How well do first-principles methods describe Hg3TeO6 (Ia-3d)?

Volume. In the lab it is 15.01 Å³/atom (diffraction). Calculations give 15.27 Å³/atom with r2SCAN+rVV10.